Simulation summary

Pb2SnNbO6 (P4/mmm), at 15 GPa by AM05 => computed band gap 0.00 eV
orthorhombic TaNbB2 (Amm2), uniaxial [100] strain of +3%, laterally clamped by PBEsol => computed band gap 0.00 eV
monoclinic Ge4STe3 (Pm), +2.25% (001) biaxial strain, out-of-plane dimension fixed by HSE06@PBE => computed band gap 0.80 eV
WMoSSe3 (Cm) by HSE06@PBE => computed band gap 1.21 eV
orthorhombic ZrGeTe4 (Cmc2_1) by GLLB-SC => computed band gap 0.62 eV [experiment: band gap 0.5 eV (photoresponse onset)]
TaNbP2 (Imm2), +2.4% biaxial strain in the (010) plane, other dimensions held by LDA => computed band gap 0.00 eV
orthorhombic germanium monosulfide (Pnma) by GW (G0W0 from PBE) => computed band gap 1.40 eV [experiment: band gap 1.8 eV (300 K)]
rock-salt silver bromide, at 1.5 GPa by HSE06@PBE => computed band gap 1.94 eV [experiment: AgBr (Fm-3m) at ambient pressure: band gap 2.5 eV (powder, UV-vis diffuse reflectance)]
hexagonal Cs5LiTe3 (P-62m), at 2 GPa by HSE06@PBE => computed band gap 2.03 eV
2H-copper indium oxide (P6_3/mmc), +3.6% (0001) biaxial strain, out-of-plane dimension fixed by HSE06 => computed band gap 1.22 eV
CdHgZn6S8 (P3m1), +6.75% shear strain between [11-20] and [1-100] by HSE06@PBE => computed band gap 1.71 eV
orthorhombic PbGeSSe (Pmc2_1), biaxially strained by -0.5% in the (010) plane by HSE06@PBE => computed band gap 1.19 eV